First-principles data

B2 ScIr [#221] by LAK => volume 17.1 Å³ per atom [experimental value: volume = 16.48 Å³/atom (diffraction)]
pyrite-type MnTe2 [Pa-3] by revPBE+D3 (remark: D3 may have made this false) => unit-cell edge length a 6.442 Å [experimental value: a = 6.95 Å (C2 (pyrite type), diffraction)]
Tl-2212 (Tl2Ba2CaCu2O8) [#139] by r²SCANh => computed E_gap 0.77 eV
half-Heusler titanium nickel tin by r²SCAN+rVV10 => bulk modulus B0 141 GPa [experimental value: bulk modulus = 124.9 GPa]
rock-salt lithium hydride by optB88-vdW => volume 8.0 Å³ per atom [experimental value: volume = 8.45 Å³/atom (diffraction)]
cadmoselite (cadmium selenide) by RPBE => effective isotropic shear modulus μ 14.4 GPa, tensile modulus (isotropic) 38.5 GPa, isotropic transverse contraction ratio 0.336, elastic stiffness c11 59.4 GPa, elastic stiffness c12 31.9 GPa, elastic stiffness c13 25.5 GPa [experimental value: shear modulus = 15 GPa (polycrystal, 298 K), Young's modulus = 42 GPa, Poisson's ratio = 0.38 (polycrystal, 295 K, from pulse-echo speeds of sound), C11 = 74 GPa (single crystal, 298 K), C12 = 45.2 GPa (hexagonal, point group 6mm, single crystal), C13 = 39.3 GPa (hexagonal, point group 6mm, single crystal)]
antimony trifluoride (SbF3) [#40] by BEEF-vdW => volume 18.8 Å³ per atom [experimental value: volume = 16.76 Å³/atom (diffraction)]
rutile cobalt fluoride by optB88-vdW => site-resolved spin magnetic moment of Co 2.51 μ_B [experimental value: ordered moment = 2.57 μB (rutile, powder, for Co, neutron diffraction)]
C14 CaMg2 by PET-OMat (a learned potential that was trained on PBE), at its own relaxed structure and not DFT's => volume 28.2 Å³ per atom [experimental value: volume = 28.74 Å³/atom (293 K, diffraction)]
D022 TaAl3 [I4/mmm] by BLYP => formation energy -0.31 eV atom⁻¹ [experimental value: formation enthalpy = -95.3 kJ/mol (298 K, Knudsen effusion mass spectrometry)]
sodium trititanate (Na2Ti3O7) [#11] by MS2 => computed smallest direct band-gap energy Eg,dir 3.53 eV [experimental value: optical gap = 3.7 eV (pristine, undoped, UV-vis diffuse reflectance)]
B2 cesium iodide by rev-vdW-DF2 => vL 2.32 km/s, transverse speed of sound 1.36 km/s, T_Debye 125 K [experimental value: longitudinal speed of sound = 2.212 km/s (CsCl structure, polycrystal, derived from elastic constants and density, VRH average), transverse speed of sound = 1.267 km/s (CsCl structure, polycrystal, derived from elastic constants and density, VRH average), Debye temperature = 115 K (from elastic constants)]
C15 NbCo2 by LDA => volume 11.9 Å³ per atom [experimental value: volume = 12.95 Å³/atom (diffraction)]
copper hydride (CuH) [#186] by revPBE => formation energy 0.19 eV atom⁻¹ [experimental value: formation enthalpy = 5.1 kcal/mol (298 K)]
HfRh [#221] by revPBE => unit-cell edge length a 3.291 Å [experimental value: a = 3.227 Å (CsCl type, X-ray diffraction)]
CsCl-type YRh by vdW-DF-cx => net spin moment 0.00 μB per atom